1. trigonal NiFePdCo (P31m): DFT (PBEsol) (remark: doubtful: it includes the strain energy of another functional's geometry) mixing energy relative to NiFe<sub>2</sub>Co and NiPd<sub>2</sub>Co in the P-6m2 structure -29.14 meV atom⁻¹
2. rhombohedral PbCdSeTe (R3m): MS2 calculated E<sub>g</sub> 0.2 eV
3. Ta2Nb3N5 (P-6m2), O substituting for N (site 3 of 3), 6.67% O: DFT (PBE) lattice parameter a 2.957 Å, c-axis lattice parameter 14.47 Å, mean distance between the dopant and its 6 nearest neighbours 2.261 Å, change in average atomic volume 0.142 %
4. tetragonal In<sub>4</sub>NP<sub>2</sub>Sb (P-4m2), point defect Ge<sub>P</sub>, 1 in 8: DFT (r2SCAN) mean density of states in a window of roughly ±0.4 eV centred on E<sub>F</sub> 0.118 states/eV per atom
5. tetragonal Cu<sub>2</sub>TlTe<sub>2</sub> (I4/mmm), (100) face, 3.9 Å film: DFT (PBE) mean density of states in a window of roughly ±0.2 eV centred on E<sub>F</sub> 0.469 states/eV per atom
6. rhombohedral BeGeAs<sub>2</sub> (R3m): DFT (r2SCAN) mean density of states in a window of roughly ±0.2 eV centred on E<sub>F</sub> 0.025 states/eV per atom
7. Ag2ZnSiSe4 (I-4): DFT (PBE) (remark: doubtful) reciprocal of the direction-averaged inverse hole effective mass 0.284 m0
8. face-centered cubic Ru, (111) face, 19.8 Å film: PET-OMAD-S (machine-learned potential) specific surface energy 2.5 J m-2
9. orthorhombic Ag<sub>2</sub>Se (Cmcm), (100) face, 9.0 Å film: RPBE (remark: doubtful: it includes the strain energy of another functional's geometry) specific surface energy 0.1 J m-2
10. orthorhombic TiWAl (Fmm2), (001) face, 20.9 Å film: DFT (PBEsol) mean density of states in a window of roughly ±0.2 eV centred on E<sub>F</sub> 1.013 states/eV per atom
11. trigonal Te, (10-11) face, 8.4 Å film: MACE-MPA-0 (machine-learned potential) (remark: doubtful) specific surface energy 0.4 J m-2
12. orthorhombic Ba<sub>2</sub>InBi (Amm2): DFT (PBE) (remark: without LO-TO splitting) highest Γ-point phonon frequency 103 cm⁻¹
13. orthorhombic InBr (Cmcm), point defect Hg<sub>In</sub>, 1 in 12: r²SCAN+rVV10 (remark: doubtful: it includes the strain energy of another functional's geometry) substitutional energy 0.7 eV
14. ferroelectric LiNbO3 (R3c): DFT (PBEsol) atomic volume 11 Å³ per atom [experiment: volume 10.63 Å³/atom (293 K, diffraction)]
15. hexagonal FeCo<sub>2</sub> (P-6m2), (11-20) face, 7.3 Å film: SevenNet-0 (machine-learned potential) specific surface energy 2.2 J m-2
16. triclinic TaNb<sub>2</sub>WO<sub>8</sub> (P-1): DFT (PBE) atomic volume 12 Å³ per atom
17. rhombohedral BiSbSe<sub>3</sub> (R3m), sheet, 3 layers: hybrid DFT (HSE06) calculated E<sub>g</sub> (direct) 0.561 eV
18. rhombohedral BiSbSeTe<sub>2</sub> (R3m): DFT (LDA) calculated gap between the highest occupied and lowest unoccupied levels 0.164 eV
19. tetragonal Ni<sub>12</sub>AlGeSi<sub>2</sub> (I4/mmm): SCAN (remark: doubtful: it includes the strain energy of another functional's geometry) ΔH<sub>f</sub> -0.4 eV atom⁻¹
20. CoNi3Al4 (Fmmm), Cd substituting for Al (site 1 of 3), 6.25% Cd: DFT (PBE) (remark: doubtful) net spin magnetic moment per cell 3.171 μB
21. tetragonal ScAlN<sub>2</sub> (I4<sub>1</sub>/amd): DFT (PBEsol) atomic volume 10 Å³ per atom
22. trigonal CoPtCu (P3m1): AM05 mean density of states in a window of roughly ±0.4 eV centred on E<sub>F</sub> 0.949 states/eV per atom, spin polarisation near the Fermi level -62.64 %, highest spin moment of any atom 1.836 μB
23. trigonal KMgNiO<sub>6</sub>I (P312), (11-20) face, 5.2 Å film: DFT (PBEsol) magnetic moment 0.2 μB/atom
24. orthorhombic HfZrO<sub>4</sub> (Pban): DFT (PBEsol) atomic volume 11 Å³ per atom